GGA-PBEsol gives tetragonal FePtAgNi5 (P4/mmm) a net magnetic moment of 0.77 μB/atom.
GGA-PBEsol gives Ge3Sn (R-3m) a volume of 25.7 Å³/atom.
rVV10+SOC predicts that orthorhombic chromium sulfide bromide (CrSBr) (Pmmn) has a net magnetic moment of 1.00 μB/atom. In the lab, it shows a saturation moment per atom of 0.9167 μB (orthorhombic layered van der Waals, single crystal, in a saturating field, magnetization).
vdW-DF3-opt1 gives tetragonal LaPtAl3 (I4mm) a density of states within about 0.2 eV of the Fermi level of 0.521 states/eV per atom.